Simulation summary

Q: What does PET-OMAD-S (machine-learned potential) give for silicon (Si) (P6_3/mmc)?
A: The lowest zone-center optical phonon frequency (negative if imaginary) is -25.89 cm^-1.

Task: estimate the r²SCAN result for Ti3SnCGe3 (Cm).
Answer: average distance from the Ti site to its first coordination shell 2.080 Å

Q: What does r²SCAN+rVV10 give for PbIn4Si (R3m)?
A: The electronic DOS in a window of about ±0.2 eV centered on the Fermi energy is 0.382 states/eV per atom.

Q: What does MACE-MPA-0 (machine-learned potential) give for Ge2SnTiO6 (R3m)?
A: The bulk modulus K is 83 GPa.

Task: estimate the PBEsol result for MoHfTi2Si4 (Pmm2) (pressurized to 2 GPa) (remark: doubtful).
Answer: electronic DOS in a window of about ±0.2 eV centered on the Fermi energy 0.636 states/eV per atom

Q: What does PBEsol give for SnAu4Mg (F-43m) (remark: doubtful: it includes the strain energy of another functional's geometry)?
A: The heat of formation is -0.14 eV per atom.

Q: What does PBE+U give for Sn4Ga2Mn6Eu (P6/mmm)?
A: The cell parameter a is 5.424 Å and the lattice parameter c is 8.911 Å.

Q: What does PBE give for WSeO6 (P4/mmm)?
A: The atomic volume is 14.3 A^3/atom.

Task: estimate the PBE result for Cs2KScI6 (Fm-3m) (remark: doubtful).
Answer: hole effective mass m_h* harmonically averaged over directions 1.299 mₑ

Task: estimate the PBEsol result for PbSi4C5 (I-4m2) (remark: doubtful).
Answer: hole effective mass m_h* harmonically averaged over directions 0.555 mₑ

Q: What does PBE0@PBE give for BaSrHfZrO6 (P4/nmm) (+3% shear strain between [001] and [110])?
A: The computed E_gap is 5.86 eV.

Task: estimate the PBE result for fcc iridium (Fm-3m) (pressurized to 5 GPa).
Answer: electronic DOS in a window of about ±0.2 eV centered on the Fermi energy 0.904 states/eV per atom and mean Fermi speed 7.974 10⁵ m/s

Task: estimate the PET-OMAD-S+D3(BJ) (machine-learned potential) result for demicheleite-(Br) (bismuth sulfobromide) (+2.4% [001] uniaxial strain).
Answer: atomic volume 25.1 A^3/atom
In experiments on unstrained BiSBr (Pnma), the volume is 26.00 Å³/atom (diffraction).

Task: estimate the PBE result for GaYO3 (P3m1).
Answer: calculated density 5.170 g cm⁻³, ⟨d_NN⟩ 2.004 Å, cell parameter a 3.403 Å, lattice parameter c 6.618 Å and mean distance d_avg of the 7 nearest atoms from the Ga site 2.497 Å

Q: What does r²SCAN give for B2 cobalt monosilicide?
A: The bulk modulus K is 219 GPa.
In experiments on CoSi (P213), the bulk modulus is 207 GPa.

Q: What does PET-MAD-S 1.6 (machine-learned potential) give for HfZrGeN (R3m)?
A: The shear modulus (VRH average) is 86.00 GPa, the VRH Young's modulus is 220.1 GPa, the C11 is 257.4 GPa, the C12 is 112.7 GPa, the C13 is 108.2 GPa and the C33 is 336.0 GPa.